When wurtzite ZnSe (space group P63mc, no. 186) (-0.75% isotropic strain within the (0001) plane) is calculated with PBEsol, the theoretical energy gap is 1.28 eV. Experimentally, unstrained ZnSe (wurtzite, P63mc) has a band gap of 2.8 eV.
We ran GLLB-SC on ZrTiO4 (space group Cmmm, no. 65) (uniaxial strain ε = +1.5% along [001]) and found that its theoretical energy gap is 4.37 eV. When unstrained ZrTiO4 (alloy, Pbcn) is measured, the band gap is 3.65 eV (diffuse reflectance at room temperature).
We ran HSE06@PBE on a two-dimensional crystal of MoSTe (uniaxially strained by -1% along a shortest lattice vector) and found that its theoretical energy gap is 1.58 eV.
We ran PBEsol on TlBiSe2 (space group R-3m, no. 166) (+2.4% isotropic strain within the (0001) plane) and found that its theoretical energy gap is 0.00 eV.
When a sheet of GaSe (+1% uniaxial strain along a shortest lattice vector) is calculated with HSE06@PBE, the theoretical energy gap is 2.69 eV.
When Rb4PtPdF12 (space group R-3m) is calculated with PW91, the theoretical energy gap is 1.61 eV.
When a two-dimensional crystal of Bi2Te3 (+3% uniaxial strain along the shortest lattice vector, other dimensions fixed) is calculated with RPBE+D3, the theoretical energy gap is 0.88 eV.
When MgZnO2 (space group P3m1, no. 156) (+3% (11-20) biaxial strain, out-of-plane dimension fixed) is calculated with GLLB-SC, the theoretical energy gap is 3.72 eV. As measured, Mg0.5Zn0.5O (alloy) has a band gap of 4.5 eV (film).
We ran PBE+SOC on AgCd (space group Fd-3m) and found that its theoretical energy gap is 0.00 eV. In the lab, AgCd (Pm-3m) shows a band gap of 0 eV (metallic, no gap).
We ran r2SCAN on GeSiO4 (space group F-43m, no. 216) and found that its theoretical energy gap is 5.06 eV.
When InAlAs2 (space group F-43m, no. 216) (keeping the InAlP2 lattice) is calculated with PBE0, the theoretical energy gap is 2.26 eV.
When SnGe2SiO8 (space group C2/m, no. 12) (+3% isotropic strain within the (001) plane) is calculated with PBE0@PBE, the theoretical energy gap is 4.33 eV.